{"compound": "tetragonal GeS2", "space_group": "P41212", "method": "PBEsol0", "calculated smallest direct gap [eV]": 4.111}
{"compound": "orthorhombic C5H5Br2N", "space_group": "Pca21", "system": "at 3 GPa", "method": "vdW-DF3-opt2", "calculated smallest direct gap [eV]": 2.041}
{"compound": "monoclinic Mg2P2O7", "space_group": "P21/c", "method": "HSE06", "calculated smallest direct gap [eV]": 7.678}
{"compound": "rhombohedral MgLaPO", "space_group": "R-3m", "method": "WC", "calculated smallest direct gap [eV]": 2.170}
{"compound": "Li4SnSiS6", "space_group": "P1", "method": "HSE06", "calculated smallest direct gap [eV]": 3.654, "median energy of the optical transitions [eV]": 7.961}
{"compound": "rhombohedral Hg4ZnMg2Te7", "space_group": "R3m", "method": "mBEEF", "remark": "doubtful: the gap is so narrow that the bands may be crossed or inverted", "calculated smallest direct gap [eV]": 0.058}
{"compound": "monoclinic H2TeNF5", "space_group": "P21", "method": "HSE06+D3(BJ)", "calculated smallest direct gap [eV]": 4.329}
{"compound": "orthorhombic ZrSrO3", "space_group": "Pnma", "system": "+2.4% uniaxial strain along [100], other dimensions held", "method": "PBEsol", "calculated smallest direct gap [eV]": 3.725}
{"compound": "CuOCl", "space_group": "Pna21", "method": "HSE06+D3(BJ)", "calculated smallest direct gap [eV]": 0.375}
{"compound": "rhombohedral Al2Y2Sc3N7", "space_group": "R3m", "method": "r2SCANh+SOC", "calculated smallest direct gap [eV]": 1.980}
{"compound": "monoclinic ordered K0.5Na0.5NbO3", "space_group": "Cm", "method": "HSE06", "calculated smallest direct gap [eV]": 3.389}
{"compound": "triclinic C10H20N6NiO8S2", "space_group": "P-1", "system": "at 1 GPa", "method": "HSE06+D3(BJ)", "remark": "doubtful: the cell isn't fully relaxed", "calculated smallest direct gap [eV]": 3.715}
{"compound": "monoclinic Ti2AgLi3Cs4Te8", "space_group": "C2", "system": "+2% biaxial strain in the (001) plane", "method": "HSE06", "calculated smallest direct gap [eV]": 2.285}
{"compound": "Ag2HfWO6", "space_group": "Fm-3m", "method": "HSE06", "calculated smallest direct gap [eV]": 3.087, "hole mass (harmonic mean over directions) [m_e]": 1.583}
{"compound": "trigonal Mg2SrSb2O8", "space_group": "P-3", "system": "on the lattice of SrMg2P2O8", "method": "HSE06", "calculated smallest direct gap [eV]": 4.801}
{"compound": "triclinic C34H26", "space_group": "P-1", "method": "r2SCAN+D3(BJ)", "remark": "doubtful: the cell isn't fully relaxed", "calculated smallest direct gap [eV]": 2.091}
{"compound": "orthorhombic In2Ba2O5", "method": "DSH", "calculated smallest direct gap [eV]": 3.116, "observed": "optical gap = 2.94 eV (at an unstated temperature, by diffuse reflectance spectroscopy, on a polycrystal)"}
{"compound": "tetragonal GaCd2CuS4", "space_group": "I-42m", "method": "SCAN0", "calculated smallest direct gap [eV]": 2.753}
{"compound": "monoclinic ordered MoTe1.25S0.75", "space_group": "Cm", "system": "+1.5% shear strain between [001] and [010]", "method": "HSE06", "calculated smallest direct gap [eV]": 1.388}
{"compound": "rhombohedral BiCuRb2Cs3Sb", "space_group": "R3m", "method": "evGW@r2SCAN", "calculated smallest direct gap [eV]": 2.060}
{"compound": "monoclinic ZrPbP2O8", "space_group": "C2/m", "system": "on the lattice of BaZrP2O8", "method": "HSE06", "calculated smallest direct gap [eV]": 5.635}
{"compound": "rhombohedral ordered In0.25Ga0.75S", "space_group": "R3m", "method": "HSE06+D3", "calculated smallest direct gap [eV]": 2.271}
{"compound": "rhombohedral Ba3SiS4O", "space_group": "R3m", "system": "at 1.5 GPa", "method": "HSE06", "calculated smallest direct gap [eV]": 3.872}
{"compound": "KNaCu2TeSe", "space_group": "P-3m1", "system": "+5.4% shear strain between [11-20] and [1-100]", "method": "HSE06", "calculated smallest direct gap [eV]": 0.628}
{"compound": "CaLaAuSSe2", "space_group": "Cmcm", "method": "GAM", "calculated smallest direct gap [eV]": 1.340}
{"compound": "monoclinic CdGeZn2O4", "space_group": "P2/m", "system": "on the lattice of CdSnZn2O4", "method": "HSE06", "calculated smallest direct gap [eV]": 2.532, "median energy of the optical transitions [eV]": 5.989}
{"compound": "chalcopyrite GaCuS2", "space_group": "I-42d", "method": "HSE06", "calculated smallest direct gap [eV]": 2.202, "observed": "band gap = 2.43 eV"}
{"compound": "monoclinic SnPbMg2Se4", "space_group": "P2/m", "system": "on the lattice of Mg2PbSnS4", "method": "r2SCAN", "calculated smallest direct gap [eV]": 0.422}
{"compound": "trigonal Sr3Ga3Ge2TaO14", "space_group": "P321", "method": "r2SCAN", "calculated smallest direct gap [eV]": 4.338}
{"compound": "monoclinic Hg4Cd2S3Se3", "space_group": "Cm", "system": "-2.4% biaxial strain in the (100) plane", "method": "HSE12", "calculated smallest direct gap [eV]": 0.812}
{"compound": "monoclinic ordered LiSr0.5Ca0.5MgSiN3", "space_group": "C2", "method": "DD-r2SCANH", "calculated smallest direct gap [eV]": 5.312}
{"compound": "wurtzite InP", "method": "r2SCAN", "calculated smallest direct gap [eV]": 1.111, "observed": "InP (P63mc): band gap = 1.42 eV (nanostructure, 300 K, photoluminescence)"}